Computed values

- tetragonal Ba2ZrTiO6 in P4mm: DFT-r2SCAN calculated band gap 2.85 eV; vs observed: Ba2ZrTiO6 (alloy, Pm-3m): band gap = 3.3 eV (diffuse reflectance)
- antifluorite magnesium plumbide: DFT-PBEsol (remark: without LO-TO splitting) highest Γ-point phonon frequency 205 cm-1
- Cu (copper): DFT-PBEsol bulk modulus B 166 GPa; vs observed: bulk modulus = 137 GPa
- orthorhombic Ir7Pt in Cmmm, -1.2% biaxial strain parallel to (010): GFN1-xTB (tight binding) cell volume per atom 15.4 Å³ per atom
- tetragonal PbZrO3 (lead zirconate) in P4mm, (100) plane strained biaxially by +3.6%, remaining dimensions unchanged: rVV10 calculated band gap 2.04 eV
- rhombohedral Sn2GeSi2 in R3m, -1% biaxial strain parallel to (0001): GFN1-xTB (tight binding) cell volume per atom 26.3 Å³ per atom
- hexagonal ScGaO3 in P63/mmc: DFT-HSE06 calculated band gap 4.72 eV
- orthorhombic Cd2Hg2SSeTe2 in Pmm2: Stillinger-Weber (force field) bulk modulus B 49 GPa
- rhombohedral MgSiN2 (magnesium silicon nitride) in R3m: DFT-r2SCAN lowest ω_opt(Γ) (< 0 if imaginary) 214.8 cm-1
- tetragonal Ca2ZrSnO6 in P4/mmm: SCAN electron band mass 0.33 mₑ
- D022 MoAl3: DFT-r2SCAN (remark: without LO-TO splitting) highest Γ-point phonon frequency 388 cm-1
- HfTaSSe3, sheet, biaxial strain ε∥ = +1.6%: DFT-r2SCAN work function φ 5.03 eV
- monoclinic GeSi5 in P2/m: GFN1-xTB (tight binding) electron band mass 0.39 mₑ
- trigonal AuCuSn2 in P-3m1, +1.5% uniaxial deformation along [0001]: DFT-PBEsol cell volume per atom 20.4 Å³ per atom
- TiBiAl2O6 in P4/mmm: DFT-HSE06 maximum spin magnetic moment on a single atom 0.971 μ_B
- tetragonal NiGaZn2 in P4/mmm, (001) plane strained biaxially by +1.5%, remaining dimensions unchanged: DFT-PBE average DOS within approximately ±0.2 eV of the Fermi level 0.409 states/eV per atom, direction-averaged in-plane stress σip (positive for tension) 2.384 GPa